- ZrTiFe4 (P-3m1): GGA-PBE volume 13.7 Å³ per atom
- Pt2Ru2GeSi3 (Pm), biaxial ε∥ = -3%, (001) plane: GGA-PBEsol volume 14.0 Å³ per atom
- HfSiCSn (P3m1): GGA-PBE volume 18.3 Å³ per atom
- AgNbP2 (R-3m): PET-OMat-S (machine-learned potential) volume 17.1 Å³ per atom
- CaCo2O4 (Cmcm): DFT-LDA volume 9.0 Å³ per atom
- LuTaO4 (Pnc2): GGA-PBE volume 12.8 Å³ per atom [observed: LuTaO4 (P2/c): volume = 11.92 Å³/atom (diffraction)]
- Ga2BAs3 (Imm2): PET-MAD-S 1.6 (machine-learned potential) volume 19.3 Å³ per atom
- Ba2ZrTiO6 (Fm-3m), under an applied pressure of 2.5 GPa: r²SCAN volume 13.6 Å³ per atom
- MoAl2 (I41/amd), under an applied pressure of 6 GPa: GGA-PBE volume 14.7 Å³ per atom
- Sn2GeSi (R3m): SevenNet-0 (machine-learned potential) volume 28.7 Å³ per atom
- Pb2ZrTiO6 (Amm2), biaxial ε∥ = -0.75%, (001) plane: GGA-PBE volume 14.6 Å³ per atom
- BaZrInSi2 (Cmmm): GGA-PBE volume 24.8 Å³ per atom
- Bi4P (I4/mmm): GGA-PBE volume 28.5 Å³ per atom
- B2NP (P-6m2): DFT-LDA volume 13.0 Å³ per atom
- Ga3AlN4 (Cm), +3% biaxial strain in the (001) plane: GFN1-xTB (tight binding) volume 13.2 Å³ per atom
- Sc2LuAlO6 (P-6m2), at 16 GPa: SevenNet-l3i5 (machine-learned potential) volume 11.2 Å³ per atom
- antiperovskite Co3SnC, biaxial ε∥ = -1.2%, (001) plane: GGA-PBE volume 11.2 Å³ per atom
- MgCdZn2O4 (Cm), biaxial ε∥ = +2%, (001) plane: GGA-PBE volume 13.6 Å³ per atom
- tetragonal PbTiO3, under an applied pressure of 4 GPa: GGA-PBEsol volume 12.0 Å³ per atom [observed: PbTiO3 (P4mm) at ambient pressure: volume = 12.66 Å³/atom (90 K, diffraction)]
- GeTiO3 (P4mm): GGA-PBE volume 13.2 Å³ per atom
- Li2MnV3O8 (R3m): SevenNet-0 (machine-learned potential) volume 10.9 Å³ per atom
- HgZnSe2 (P3m1), biaxial ε∥ = -1.6%, (10-10) plane: DFT-LDA volume 24.5 Å³ per atom
- InGa2BSb4 (P3m1): DFT-LDA volume 26.5 Å³ per atom
- TbV6Ge6 (P6/mmm): GGA-PBE volume 15.6 Å³ per atom